Calculated properties

With DFT-PBE, we obtain for C$_2$K$_2$Pt [P$\bar{3}$m1, #164] a lattice constant a of 5.201 Å, a c-axis lattice parameter of 5.240 Å, a volumetric mass density of 4.022 g/cm3, an average nearest-neighbor distance ⟨d$_{NN}$⟩ of 2.127 Å and an average distance between K and its 15 nearest neighbours of 3.574 Å. As measured, C2K2Pt (P-3m1) has a = 5.123 Å (298 K, neutron powder diffraction).
With LDA (VWN), we obtain for the point defect Al$_\text{Co}$ (next to 3 Co, 4 Ge, 3 Ru and 1 Si) in Co$_5$Ge$_2$Ru$_2$Si$_2$ [P3m1, #156] (x_Al = 20%) a density of states within about 0.4 eV of the Fermi energy of 0.889 states/eV per atom, a spin polarization near E$_F$ of -22.18 %, a net μ$_{spin}$ per cell of 1.955 Bohr magnetons and a max. atomic spin moment m$_s$ of 0.963 Bohr magnetons.
With DFT-PBEsol, we obtain for GeO$_5$SrTi [P2$_1$/c, #14] an E$_{form}$ of -2.69 eV/atom.
Calculations on As$_2$S$_3$ [P$\bar{1}$, #2] with DFT (LDA) yield a calculated electronic band gap of 1.38 eV. Experimentally, As2S3 (amorphous) has an optical gap of 2.35 eV.
With DFT-HSE06, we obtain for an ultrathin sheet of BiSbSe$_2$Te [R3m, #160] (3 monolayers) (remark: doubtful) an E$_{vac}$ − E$_{CBM}$ of 4.62 eV.
Calculations on NaZnAs [P4/nmm] with PET-OMAD-S+D3(BJ) (machine-learned potential) yield an average volume per atom of 18.8 A^3/atom.
Calculations on MoSeTe [P3m1, #156] with GLLB-SC yield a calculated electronic band gap of 0.32 eV.
With DFT-r2SCAN, we obtain for a neutral Pb vacancy (site 2 of 3) in Pb3Sn2S3Se2 [Cm] (30-atom cell, from the pure elements) (remark: doubtful: it includes the strain energy of another functional's geometry) a formation energy of 1.52 eV.
Calculations on a sheet of SnGeSb4Se8 [Cm] (1 layer) with DFT (LDA) (remark: doubtful: it includes the strain energy of another functional's geometry) yield an E$_{form}$ of -0.24 eV/atom.
With DFT (LDA), we obtain for the Cu(001) surface (slab thickness = 5.4 Å) a surface energy per unit area of 1.97 J/m². When Cu (Fm-3m) is measured, the mean surface energy is 1.65 J/m².
Calculations on AlO$_3$Sc [P3m1, #156] with vdW-DF yield a calculated electronic band gap of 3.82 eV.
Calculations on the CrSe$_2$V(10$\bar{1}$0) surface [P$\bar{3}$m1, #164] (slab thickness = 6.3 Å) with DFT-PBEsol (remark: not the ground state) yield a net magnetic moment μ of 0.94 μB per atom.
With DFT (LDA), we obtain for CsF$_4$H$_2$K [I422, #97] (remark: doubtful: the cell and its end members may not have kept one structure) a ΔH$_{mix}$ relative to CsHF$_2$ (I4/mcm) and KHF$_2$ (I4/mcm) of 32.17 meV atom⁻¹.
Calculations on the NiPtSi$_2$(010) surface [Pmn2$_1$, #31] (slab thickness = 16.2 Å) with DFT-PBE yield a density of states at the Fermi level of 0.438 states/eV per atom.
Calculations on the CMgPbSe(11$\bar{2}$0) surface [R3m, #160] (slab thickness = 5.9 Å) with vdW-DF-C09 (remark: doubtful: the cells may differ in a second way, such as a distortion that only some of them made, so their differences needn't come from the stated change) yield an ionisation energy of 4.23 eV.
With DFT-PBEsol, we obtain for a neutral N vacancy (next to 1 Ge and 3 Sn) in GeSn5N8 [F-43m] (28-atom cell) a mean outward displacement of first-shell atoms from the defect site of 0.016 Å and a maximum atomic displacement in the host lattice of 0.095 Å.